Calculated properties

1. WPtRu (P4/nmm): LDA volume per atom 15 Å^3/atom
2. C2 In1 Nb4 P1 (#187): r2SCAN volume per atom 15 Å^3/atom
3. ordered Sc0.5In0.5N (#166): PBEsol volume per atom 12 Å^3/atom
4. Rh1 W1 (#123): OFR2 volume per atom 15 Å^3/atom
5. AsSeCl (P3m1): HSE06+D3 volume per atom 24 Å^3/atom
6. As1 I6 Li2 Tl1 (#148), uniaxial strain ∥ [0001]: +1%: MACE-MPA-0 (machine-learned potential) volume per atom 40 Å^3/atom
7. MgAsSe2Br (C2/m): r2SCAN volume per atom 25 Å^3/atom
8. Cs2MgH4 (I4/mmm), -0.8% uniaxial strain along [100]: LDA volume per atom 18 Å^3/atom [expt.: unstrained Cs2MgH4 (Pnma): volume = 23.59 Å³/atom (diffraction)]
9. Al1 Hf2 Si2 (#71), biaxial ε∥ = +0.8%, (010) plane: r2SCAN volume per atom 17 Å^3/atom
10. Al1 Ga1 N1 P1 (#9): PET-OMat-S (machine-learned potential) volume per atom 15 Å^3/atom
11. ordered Sc2Hf0.5Ti0.5Ir3 (#12), biaxial ε∥ = +0.5%, (100) plane: PET-OMat-S (machine-learned potential) volume per atom 17 Å^3/atom
12. Se5 Sn4 (#87): HSE06 volume per atom 27 Å^3/atom
13. ordered CdSe0.8Te0.2 (#160): PBEsol volume per atom 29 Å^3/atom
14. In3 Zn1 (#221): r2SCAN volume per atom 23 Å^3/atom
15. SrRuP (P4/nmm), -1.6% biaxial strain in the (001) plane: SevenNet-0 (machine-learned potential) volume per atom 25 Å^3/atom
16. As5 B1 Ga4 (#82): r2SCAN volume per atom 21 Å^3/atom
17. KIrS2 (P63/mmc): PET-OMAD-S (machine-learned potential) volume per atom 19 Å^3/atom
18. ordered Mg0.8Cd0.2O (#12): SG4 volume per atom 10 Å^3/atom
19. ordered Zn0.75Cd0.25S (#215): PBEsol volume per atom 20 Å^3/atom
20. Ni1 P1 Ti1 (#194): HSE06 volume per atom 13 Å^3/atom
21. B1 Co3 Hf1 (#221): r2SCAN volume per atom 11 Å^3/atom
22. ordered Cd0.5Zn0.5S0.75Se0.25 (#35): PET-OMAD-S (machine-learned potential) volume per atom 23 Å^3/atom
23. TaNb2N3 (P-62c): PET-OMat-S (machine-learned potential) volume per atom 12 Å^3/atom
24. Fe1 In2 Mn1 (#225): PET-OMat-S (machine-learned potential) volume per atom 17 Å^3/atom